DFT results

FeNa2S2O6 in C2/m, No. 12 by DFT (r2SCAN) => magnetic moment 0.0 μB/atom
stannite SnMnCu2S4 by DFT (PBE) => magnetic moment 0.6 μB/atom [experimental value: saturation moment per atom = 0.5875 μB (in a saturating field, 1.4 K, vibrating-sample magnetometry)]
FeMn in P4/nmm, No. 129, -1.5% biaxial strain in the (001) plane by DFT (LDA) => magnetic moment 1.4 μB/atom
CoBC in P-6m2, No. 187, at 1.5 GPa by WC => magnetic moment 0.5 μB/atom
half-Heusler MnIrSb, -2.4% uniaxial strain along [001] by revPBE => magnetic moment 1.0 μB/atom [experimental value: unstrained MnIrSb (C1_b half-Heusler, F-43m): saturation moment per atom = 1.27 μB]
FeSrGe2O6 in C2/c, No. 15 by DFT (r2SCAN) => magnetic moment 0.4 μB/atom
Ga6Co6Mg in P6/mmm, No. 191 by DFT (r2SCAN) => magnetic moment 0.7 μB/atom
VLaNaO4 in I4mm, No. 107, +1.8% shear strain between [001] and [100] by DFT (LDA) => magnetic moment 0.1 μB/atom